monoclinic Au2InGaSe2Te2 (C2); DFT (PBEsol) (remark: without LO-TO splitting); top zone-centre optical mode: 219 cm-1
monoclinic magnesium metasilicate (P21/c), +3% biaxial strain in the (100) plane; DFT (PBEsol) (remark: without LO-TO splitting); top zone-centre optical mode: 1095 cm-1; vs expt.: unstrained MgSiO3 (R-3): highest zone-centre phonon = 802 cm⁻¹ (powder, 293 K, Raman spectroscopy)
tetragonal carbon dioxide (P42/mnm), at 1 GPa; rev-vdW-DF2 (remark: without LO-TO splitting); top zone-centre optical mode: 2333 cm-1; vs expt.: CO2 (alpha-CO2 (cubic), Pa-3): highest zone-centre phonon = 2344 cm⁻¹ (film, 65 K, infrared transmission spectroscopy)
trigonal RbCuAlF6 (P312); SevenNet-l3i5 (machine-learned potential) (remark: without LO-TO splitting); top zone-centre optical mode: 538 cm-1
tetragonal YScIn2N4 (I-4m2); PET-MAD-S 1.6 (machine-learned potential) (remark: without LO-TO splitting); top zone-centre optical mode: 532 cm-1
Ta2MoRu8Ni (P3m1); PET-OMat-S (machine-learned potential) (remark: without LO-TO splitting); top zone-centre optical mode: 350 cm-1
monoclinic BeCuGaTe3 (Cc); MACE-MPA-0+D3(BJ) (machine-learned potential) (remark: without LO-TO splitting); top zone-centre optical mode: 507 cm-1
ScTaMoIr (F-43m); HSE06 hybrid DFT (remark: without LO-TO splitting); top zone-centre optical mode: 275 cm-1
In5GaAl2Sb8 (Cm); PET-OMat-S (machine-learned potential) (remark: doubtful: it relaxed to a cell whose proportions differ from the given one's by over 8%; without LO-TO splitting); top zone-centre optical mode: 221 cm-1
monoclinic MgSbTe2Cl (C2/m); PET-OMAD-S (machine-learned potential) (remark: without LO-TO splitting); top zone-centre optical mode: 254 cm-1
hexagonal Ti3Fe (P63/mmc); DFT (PBEsol) (remark: without LO-TO splitting); top zone-centre optical mode: 315 cm-1
orthorhombic Au2Ag2Ga (Cmcm); SevenNet-l3i5 (machine-learned potential) (remark: without LO-TO splitting); top zone-centre optical mode: 180 cm-1
Fe2Co3Pt2Ni (I-4m2); PET-OMat-S (machine-learned potential) (remark: without LO-TO splitting); top zone-centre optical mode: 229 cm-1
orthorhombic CrMnAs2 (Pmn21); MACE-MPA-0 (machine-learned potential) (remark: without LO-TO splitting); top zone-centre optical mode: 251 cm-1
monoclinic La3Au2Sn4 (C2/m); DFT (PBEsol) (remark: without LO-TO splitting); top zone-centre optical mode: 183 cm-1
trigonal Pt2PdCo3 (P3m1); DFT (PBEsol) (remark: without LO-TO splitting); top zone-centre optical mode: 294 cm-1
LaGe2BiO6 (R-3m); PET-OMat-S (machine-learned potential) (remark: without LO-TO splitting); top zone-centre optical mode: 649 cm-1
Ge3Si3C4 (R3m); SevenNet-l3i5 (machine-learned potential) (remark: without LO-TO splitting); top zone-centre optical mode: 1032 cm-1
monoclinic Hg2TlAlCl4 (Cm); PET-OMat-S (machine-learned potential) (remark: doubtful: it relaxed to a cell whose proportions differ from the given one's by over 8%; without LO-TO splitting); top zone-centre optical mode: 476 cm-1
orthorhombic Sc2Nb6AsP3 (Amm2); PET-OMAD-S (machine-learned potential) (remark: without LO-TO splitting); top zone-centre optical mode: 381 cm-1
ScHf3Co8 (R3m); MACE-MPA-0 (machine-learned potential) (remark: without LO-TO splitting); top zone-centre optical mode: 302 cm-1
monoclinic Sr2Co2CP2 (C2/m); PET-OMat-S (machine-learned potential) (remark: without LO-TO splitting); top zone-centre optical mode: 877 cm-1
C22H14N2 (P21/c), at 1.5 GPa; HSE06+D3(BJ) (remark: without LO-TO splitting); top zone-centre optical mode: 3605 cm-1
trigonal Ga2Al4P5As (P3m1); DFT (PBEsol) (remark: without LO-TO splitting); top zone-centre optical mode: 466 cm-1
monoclinic ScZrFeGe2 (C2/m); MACE-MPA-0 (machine-learned potential) (remark: without LO-TO splitting); top zone-centre optical mode: 300 cm-1
cubic Zn6SnSiNF (F-43m); DFT (PBEsol) (remark: without LO-TO splitting); top zone-centre optical mode: 369 cm-1
cubic zirconium dodecaboride (Fm-3m), +1.2% biaxial strain in the (111) plane; DFT (PBEsol) (remark: without LO-TO splitting); top zone-centre optical mode: 1080 cm-1; vs expt.: unstrained ZrB12 (Fm-3m): highest zone-centre phonon = 1090 cm⁻¹ (single crystal, polarised Raman scattering)
tetragonal CaB2Te4 (I4/m); PET-OMAD-S (machine-learned potential) (remark: without LO-TO splitting); top zone-centre optical mode: 622 cm-1
tetragonal Sr4Hf3O10 (I4/mmm); MACE-MPA-0 (machine-learned potential) (remark: without LO-TO splitting); top zone-centre optical mode: 769 cm-1
rhombohedral KAuC2N2 (R-3m); PET-OMAD-S (machine-learned potential) (remark: without LO-TO splitting); top zone-centre optical mode: 2174 cm-1; vs expt.: KAuC2N2 (R-3): highest zone-centre phonon = 2176 cm⁻¹ (single crystal, 295 K, Raman)
orthorhombic CoRuZrSi2 (F222); PET-OMat-S (machine-learned potential) (remark: without LO-TO splitting); top zone-centre optical mode: 492 cm-1
cubic LiScRhSb (F-43m); SevenNet-0 (machine-learned potential) (remark: without LO-TO splitting); top zone-centre optical mode: 348 cm-1